Computed values

B3LYP gives perovskite potassium cobalt fluoride (Pm-3m) a volume of 13.9 A^3/atom. When KCoF3 (Pm-3m) is measured, the volume is 13.49 Å³/atom (diffraction). r2SCAN+rVV10 predicts that CuSiO3·H2O dioptase has a volume of 9.8 A^3/atom. As measured, it has a volume of 9.99 Å³/atom (diffraction). r2SCANh gives barium pentatitanate (P21/c) a volume of 11.8 A^3/atom. In the lab, it shows a volume of 11.77 Å³/atom (diffraction). AM05 predicts that Ba2ZnWO6 (Fm-3m) has a volume of 13.3 A^3/atom. When it is measured, the volume is 13.37 Å³/atom (diffraction). HSEsol predicts that cubic lutetium dihydride has a volume of 10.3 A^3/atom. Measurements on it find a volume of 10.62 Å³/atom (diffraction). BEEF-vdW predicts that dolomite calcium magnesium carbonate (R-3) has a volume of 11.2 A^3/atom. Measurements on it find a volume of 10.67 Å³/atom (297 K, diffraction). r2SCAN+D3 predicts that delta-molybdenum mononitride (P63mc) has a volume of 9.9 A^3/atom. In the lab, MoN (P63mc) shows a volume of 10.01 Å³/atom (diffraction). vdW-DF2 predicts that ottemannite Sn2S3 (Pnma) has a volume of 27.3 A^3/atom. When it is measured, the volume is 23.34 Å³/atom (diffraction). optB86b-vdW gives Tm2CdS4 (Fd-3m) a volume of 24.4 A^3/atom. r2SCAN+rVV10 predicts that full-Heusler Pd2HfIn has a volume of 17.3 A^3/atom. r2SCAN gives Ca4PrO(BO3)3 (Cm) a volume of 12.8 A^3/atom. When it is measured, the volume is 13.05 Å³/atom (296 K, diffraction). LAK gives pyrite-type rhodium diselenide (Pa-3) a volume of 19.8 A^3/atom. In the lab, it shows a volume of 17.84 Å³/atom (diffraction). vdW-DF2 gives tetragonal ADA (ammonium dihydrogen arsenate) a volume of 9.9 A^3/atom. When NH6AsO4 (I-42d) is measured, the volume is 9.53 Å³/atom (diffraction). revPBE+D3 predicts that CsCl-type TiCo has a volume of 12.6 A^3/atom. PBE0 gives CsGdCdSe3 (Cmcm) a volume of 32.9 A^3/atom. Experiment gives it a volume of 31.48 Å³/atom (153 K, diffraction). LDA predicts that columbite-type magnesium niobate has a volume of 10.9 A^3/atom. Measurements on it find a volume of 11.31 Å³/atom (diffraction). vdW-DF2 gives Cr23C6 (Fm-3m) a volume of 10.7 A^3/atom. Experimentally, it has a volume of 10.41 Å³/atom (diffraction). PBEsol gives neodymium aluminate perovskite (R-3c) a volume of 10.5 A^3/atom. As measured, it has a volume of 10.69 Å³/atom (diffraction). B3LYP predicts that zincospiroffite (Zn2Te3O8) (remark: it relaxed far from the starting structure) has a volume of 16.7 A^3/atom. When it is measured, the volume is 14.82 Å³/atom (diffraction). PET-OMATPES (a learned potential that was trained on r2SCAN), at its own relaxed structure and not DFT's gives C14 CaMg2 a volume of 28.2 A^3/atom. As measured, it has a volume of 28.62 Å³/atom (diffraction). r2SCAN+D4 gives millerite (nickel(II) sulfide) a volume of 13.4 A^3/atom. In the lab, NiS (R3m) shows a volume of 13.96 Å³/atom (diffraction). r2SCAN predicts that rocksalt strontium selenide (Fm-3m) has a volume of 30.9 A^3/atom. Measurements on it find a volume of 30.23 Å³/atom (diffraction). LDA predicts that tin(IV) fluoride (I4/mmm) has a volume of 12.4 A^3/atom. Experiment gives it a volume of 13.01 Å³/atom (diffraction). r2SCAN+D4 gives Pb2(VO)3(SeO3)5 (Pnma) a volume of 14.5 A^3/atom. Experimentally, it has a volume of 14.74 Å³/atom (293 K, diffraction). LAK predicts that rocksalt rubidium bromide (Fm-3m) has a volume of 40.4 A^3/atom. In experiments on RbBr (Fm-3m), the volume is 40.65 Å³/atom (diffraction). r2SCAN+D4 predicts that osmium sesquisilicide (Pbcn) has a volume of 13.9 A^3/atom. As measured, it has a volume of 13.74 Å³/atom (diffraction). revPBE+D3 predicts that wakefieldite (yttrium orthovanadate) has a volume of 13.4 A^3/atom. As measured, YVO4 (I41/amd) has a volume of 13.28 Å³/atom (diffraction). r2SCAN predicts that vacancy-ordered double perovskite cesium hexabromostannate has a volume of 36.8 A^3/atom. PBE predicts that Ba2BiFeS5 (Pnma) has a volume of 27.3 A^3/atom. In the lab, Ba2BiFeS5 (Pnma) shows a volume of 26.52 Å³/atom (293 K, diffraction). optB88-vdW gives LuPd3 (Pm-3m) a volume of 16.9 A^3/atom. In experiments on it, the volume is 16.43 Å³/atom (diffraction). HSE06 predicts that calcium iodide (P-3m1) has a volume of 45.9 A^3/atom. rVV10 gives orthorhombic beryllium silicon nitride (Pna21) a volume of 8.6 A^3/atom. Experimentally, BeSiN2 (Pna21) has a volume of 8.36 Å³/atom (diffraction).